{"compound": "MnSiTeO6", "space_group": "P-31c, No. 163", "method": "r²SCAN+U+rVV10", "magnetic moment [μB per atom]": 0.00}
{"compound": "CuCoO(AsO4)", "space_group": "C2/c", "method": "r²SCAN+U", "volume [Å³ per atom]": 11.6}
{"compound": "gadolinium yttrium fluoride (GdYF6)", "space_group": "P-1, No. 2", "system": "ion: F, by: vacancy", "method": "the learned potential PET-OMat (on structures that it relaxed and DFT didn't)", "migration barrier for F by vacancies, by a learned potential [eV]": 0.37, "migration barrier for F by vacancies in all three directions, by a learned potential [eV]": 0.56}
{"compound": "NiSbSe", "space_group": "P213, No. 198", "method": "PBEsol+DMFT at 600 K with a fixed double counting, paramagnetic", "paramagnet's gap by DMFT [eV]": 0.0, "mass enhancement by DMFT": 1.3, "electronic heat capacity coefficient γ by DMFT, per formula unit [mJ/(mol K²)]": 4.3, "largest instantaneous local moment along one axis by DMFT [μB]": 1.02, "paramagnet's largest lasting local moment along one axis by DMFT [μB]": 0.1}
{"compound": "strontium chloride (SrCl3)", "space_group": "R-3m, No. 166", "method": "PBE", "calculated band gap [eV]": 0.00}
{"compound": "Sc-Nb-Al compound ScNbAl2", "space_group": "I4/mmm, No. 139", "method": "PBE", "formation energy [eV per atom]": -0.36}
{"compound": "sodium strontium antimonide (NaSrSb)", "space_group": "Pnma, No. 62", "method": "r²SCAN+rVV10", "formation energy [eV per atom]": -1.02}
{"compound": "lanthanum iridium silicide (La2IrSi)", "space_group": "P-3m1, No. 164", "method": "PBE", "volume [Å³ per atom]": 26.2}
{"compound": "lanthanum iodide (LaI)", "space_group": "P63/mmc, No. 194", "method": "r2SCAN", "magnetic moment [μB per atom]": 0.00}
{"compound": "Ca2BC2", "space_group": "I4/mmm, No. 139", "method": "PBE", "volume [Å³ per atom]": 15.6}
{"compound": "UAsP", "space_group": "P4/nmm, No. 129", "method": "r2SCAN", "volume [Å³ per atom]": 20.4}
{"compound": "Co-Pt compound CoPt2", "space_group": "I4/mcm, No. 140", "method": "PBE", "magnetic moment [μB per atom]": 0.93}
{"compound": "SrHfF6", "space_group": "P-31c", "method": "HSE06", "volume [Å³ per atom]": 19.0, "lab value": "SrHfF6 (P21/c): volume = 15.94 Å³/atom (293 K, diffraction)"}
{"compound": "Sr3(BO3)P", "space_group": "P63/mmc, No. 194", "method": "HSE06", "calculated band gap [eV]": 2.91}
{"compound": "lithium iron aluminum hydride (LiFeAlH6)", "space_group": "P6322, No. 182", "method": "r2SCAN", "density [g/cm³]": 2.33, "energy above competing phases [meV/atom]": 14, "cohesive energy [eV/atom]": 2.87}
{"compound": "scandium gold silicide (ScAuSi)", "space_group": "P-62m, No. 189", "method": "r2SCAN", "bulk modulus [GPa]": 126}
{"compound": "Lu-Fe-Al compound LuFe4Al8", "space_group": "I4/mmm, No. 139", "method": "PBE", "calculated band gap [eV]": 0.00}
{"compound": "uranium oxide (U4O9)", "space_group": "Pm-3m, No. 221", "method": "r²SCAN+U", "largest atomic moment [μB]": 1.73, "magnetisation [T]": 0.44, "lead of parallel spins over the best other order [meV per magnetic atom]": 4}
{"compound": "beryllium fluoride (BeF2)", "space_group": "I-42d, No. 122", "method": "PBE", "calculated least direct gap [eV]": 8.18}
{"compound": "sodium europium oxide (NaEuO2)", "space_group": "R-3m, No. 166", "method": "r2SCAN", "calculated least direct gap [eV]": 0.57}
{"compound": "sodium manganese vanadium oxide (NaMnVO4)", "space_group": "P-1, No. 2", "method": "r²SCAN+U", "formation energy [eV per atom]": -2.29}
{"compound": "KCu(CO3)F", "space_group": "Pmc21, No. 26", "method": "r2SCAN", "volume [Å³ per atom]": 12.8, "lab value": "volume = 12.87 Å³/atom (diffraction)"}
{"compound": "LuCuTe2", "space_group": "P3m1", "method": "r²SCAN+D3", "density [g/cm³]": 7.65, "energy above competing phases [meV/atom]": 36}
{"compound": "K3Cr4F12", "space_group": "R-3m", "method": "r²SCAN+U+rVV10", "density [g/cm³]": 3.00, "energy above competing phases [meV/atom]": 106}